First-principles data

| Compound | Symmetry | Case | Method | Remark | Calculated energy band gap [eV] | measured |
|---|---|---|---|---|---|---|
| GaAl2BP4 | Pmm2 | - | r²SCAN+rVV10 | - | 1.19 | - |
| monoclinic Sn<sub>3</sub>O<sub>4</sub> | P2<sub>1</sub>/c, no. 14 | +1% [001] uniaxial strain | r²SCAN+rVV10 | - | 2.06 | Sn3O4 (P21/c): band gap 2.46 eV (powder, nanostructure, UV-vis diffuse reflectance) |
| Ba4MgCd | P4/mmm | - | HISS | - | 0.00 | - |
| TiPdGe | F-43m | +0.75% biaxial strain in the (110) plane | HSE06 hybrid DFT | - | 0.93 | - |
| orthorhombic ordered Hf<sub>0.5</sub>Ti<sub>0.5</sub>S<sub>2</sub> | Pmn2<sub>1</sub>, no. 31 | - | GAM | - | 0.61 | - |
| orthorhombic MgCa<sub>3</sub>O<sub>4</sub> | Pmmm, no. 47 | - | HSE06 hybrid DFT | - | 5.62 | - |
| rhombohedral InGa<sub>2</sub>B<sub>2</sub>As<sub>5</sub> | R3m, no. 160 | 1.5 GPa | HISS+SOC | - | 0.47 | - |
| tetragonal Ga<sub>4</sub>SiGeS<sub>2</sub> | I-4, no. 82 | - | DD-PBE0 | - | 1.50 | - |
| rhombohedral Li<sub>7</sub>TaO<sub>6</sub> | R3, no. 146 | - | WC | - | 4.39 | - |
| rhombohedral Mg<sub>4</sub>SnSSe<sub>4</sub> | R3m, no. 160 | - | DFT (PBEsol) | - | 0.98 | - |
| Na2Al2STeSe2 | C2 | - | HSE06 hybrid DFT | - | 3.57 | - |
| tetragonal CdAg | P4/nmm, no. 129 | in the AuAg lattice | HSEsol | - | 0.00 | unstrained CdAg (Pm-3m): band gap 0 eV (metallic, no gap) |
| orthorhombic WRuCoIr | Pmmm, no. 47 | - | HSE06 hybrid DFT | - | 0.00 | - |
| In2SnTe5 | P1 | - | HSE06 hybrid DFT | - | 1.12 | - |
| HfZrPtSe6 | P3m1 | +2.25% shear strain between [11-20] and [1-100] | HSE06+D3(BJ) | doubtful: the gap is so narrow that the bands may be crossed or inverted | 0.10 | - |
| trigonal Au<sub>2</sub>TiF<sub>6</sub> | P-31m, no. 162 | - | r²SCANh | - | 1.77 | - |